DFT results

With r²SCAN, we obtain for Zn4Se3S (space group P-43m) a volume per atom of 22 Å³/atom.

Calculations on GaAlNP (space group P3m1) (-1% biaxial strain parallel to (0001)) with PBE yield a volume per atom of 15 Å³/atom.

In the lab, CO2 (Pa-3) shows a volume of 14.82 Å³/atom (150 K, diffraction). With SevenNet-l3i5+D3(BJ) (machine-learned potential), we obtain for carbon dioxide (CO2) (space group P6_222) a volume per atom of 8 Å³/atom.

Calculations on WNi (space group P4/mmm) with PBEsol yield a volume per atom of 13 Å³/atom.

With PET-OMat-S (machine-learned potential), we obtain for CaCo2SnO6 (space group R32) a volume per atom of 10 Å³/atom.

Calculations on Hf2TiN3 (space group P-3m1) with CHGNet 0.3.0 (machine-learned potential) yield a volume per atom of 11 Å³/atom.

With PBE, we obtain for GaAl4Sb5 (space group R3m) (+1.5% biaxial strain parallel to (0001)) a volume per atom of 31 Å³/atom.

With CHGNet 0.3.0 (machine-learned potential), we obtain for Li2BiNbO6 (space group R3) a volume per atom of 12 Å³/atom.

As measured, ZnS (P63mc) has a volume of 19.81 Å³/atom (diffraction). With PET-MAD-S 1.6 (machine-learned potential), we obtain for 2H-zinc monosulfide a volume per atom of 20 Å³/atom.

With SevenNet-0 (machine-learned potential), we obtain for Nb3Mo2CN4 (space group Amm2) (+0.75% biaxial strain parallel to (001)) a volume per atom of 11 Å³/atom.

Calculations on Na2MnCoAs2 (space group P-4m2) (+0.8% biaxial strain parallel to (110)) with PBEsol (remark: doubtful) yield a volume per atom of 18 Å³/atom.

Calculations on Ta2NbN3 (space group Imm2) (uniaxial [001] strain of +3.6%) with PET-OMat-S (machine-learned potential) yield a volume per atom of 11 Å³/atom.

With PBEsol, we obtain for Pb4Se3Te (space group C2/m) (-0.75% biaxial strain parallel to (100)) a volume per atom of 29 Å³/atom.

With PBEsol, we obtain for PtPdNi2Ge4 (space group Pm) a volume per atom of 15 Å³/atom.

As measured, unstrained C (Fd-3m) has a volume of 5.67 Å³/atom (293 K, diffraction). With GFN1-xTB (tight binding), we obtain for diamond (carbon) (uniaxial [110] strain of -0.5%) a volume per atom of 6 Å³/atom.

With PBEsol, we obtain for Ag5CuSn2 (space group Pmm2) (+1.5% uniaxial strain along [100]) a volume per atom of 18 Å³/atom.